DFT results

With rigid-ion Morse (force field), we obtain for ilmenite-type NiTiO₃ (biaxially strained by +1.2% in the (0001) plane) a volume of 10.6 Å^3/atom. As measured, unstrained NiTiO3 (R-3) has a volume of 10.08 Å³/atom (diffraction). With PBE, we obtain for tetragonal SrRuO₃ (I4/mcm, tetragonal) (biaxially strained by -1% in the (001) plane) a volume of 12.2 Å^3/atom. Measurements on unstrained SrRuO3 (Pnma) find a volume of 12.08 Å³/atom (diffraction).